DFT results

1. zirconium titanate(0 0 1) surface (P2/c), film thickness 10.2 Å: vdW-DF-cx conduction band minimum below the vacuum level 3.91 eV
2. rutile TiO2 (P42/mnm), (001) surface, 4.5 Å film: HSEsol conduction band minimum below the vacuum level 3.55 eV; vs expt.: TiO2 (rutile, P42/mnm): electron affinity = 4 eV (single crystal, derived from Au barrier height, assuming effective mass 9 m0, Au Schottky barrier)
3. InGaN2, (010) film, about 12 Å thick (on the ordered crystal's own axes): PBEsol conduction band minimum below the vacuum level 4.63 eV
4. Ga2SeS (P-3m1), sheet, 3 layers: PBE+D3(BJ) (remark: doubtful) conduction band minimum below the vacuum level 4.16 eV
5. Mo<sub>2</sub>SSe<sub>3</sub> (Pmn2<sub>1</sub>), ultrathin sheet, 1 monolayer: HSEsol (remark: doubtful) conduction band minimum below the vacuum level 4.10 eV
6. wurtzite AlN (P63mc), (10-10) surface, 5.4 Å film: LDA conduction band minimum below the vacuum level 3.27 eV; vs expt.: AlN (wurtzite, P63mc): electron affinity = 1.9 eV (298 K)
7. Ga<sub>2</sub>NP(11-20) surface (P3m1), film thickness 5.3 Å: WC conduction band minimum below the vacuum level 4.42 eV
8. CdHg<sub>4</sub>Se<sub>4</sub>Te(0 1 0) surface (Imm2), film thickness 4.5 Å: PBE conduction band minimum below the vacuum level 4.26 eV
9. Na<sub>2</sub>LiGaAs<sub>2</sub>(1 1 0) surface (Cmce), film thickness 4.6 Å: HSE06@PBE conduction band minimum below the vacuum level 2.78 eV
10. α-germanium selenide, ultrathin sheet, 4 layers thick: r2SCAN conduction band minimum below the vacuum level 3.68 eV; vs expt.: GeSe (Pnma): electron affinity = 4.27 eV (ionisation energy less the band gap)
11. As2Se3 (P21/c), sheet, 2 layers: PBEsol+D3 conduction band minimum below the vacuum level 4.13 eV
12. GeSi<sub>2</sub>N<sub>4</sub>(0 1 0) surface (P2<sub>1</sub>/m), film thickness 4.4 Å: PBE+D3(BJ) conduction band minimum below the vacuum level 5.17 eV
13. cobalt diphosphide(0 1 0) surface (P2<sub>1</sub>/c), film thickness 5.5 Å: PBE conduction band minimum below the vacuum level 4.82 eV
14. LaZnSbO, (100) film, about 8 Å thick (on the ordered crystal's own axes), with Bi for the outermost Sb: WC conduction band minimum below the vacuum level 2.58 eV
15. Bi<sub>2</sub>Sb<sub>2</sub>SeTe<sub>5</sub> (P2/m), ultrathin sheet, 2 layers thick: LDA conduction band minimum below the vacuum level 4.54 eV
16. Ba<sub>2</sub>Ag<sub>2</sub>PBi(11-20) surface (P-6m2), film thickness 9.4 Å: PBEsol conduction band minimum below the vacuum level 3.08 eV
17. sodium lutetium sulfide(11-20) surface (R-3m), film thickness 5.8 Å: PBE conduction band minimum below the vacuum level 2.55 eV
18. In2AlP3 (Cc), (010) surface, 3.5 Å film: HSE06@PBE conduction band minimum below the vacuum level 3.09 eV
19. InGaAlP3 (P3m1), (11-20) surface, 4.0 Å film: PBE conduction band minimum below the vacuum level 3.66 eV
20. Bi<sub>5</sub>SbTe<sub>9</sub> (Cm), ultrathin sheet, 1 monolayer: PBE+D3(BJ) conduction band minimum below the vacuum level 4.28 eV
21. MgTiN<sub>2</sub>(0 0 1) surface (Pnma), film thickness 3.6 Å: r2SCAN conduction band minimum below the vacuum level 2.58 eV
22. r-boron nitride, ultrathin sheet, 3 layers thick: LDA (remark: doubtful) conduction band minimum below the vacuum level 1.87 eV; vs expt.: BN (cubic, F-43m): electron affinity = -0.3 eV
23. alpha-quartz silica(0001) surface, film thickness 5.5 Å: HSE06@PBE conduction band minimum below the vacuum level 4.21 eV; vs expt.: SiO2 (amorphous): electron affinity = 0.9 eV (298 K)
24. Ge<sub>2</sub>SSe (P2<sub>1</sub>/m), ultrathin sheet, 2 layers thick: rev-vdW-DF2 conduction band minimum below the vacuum level 3.75 eV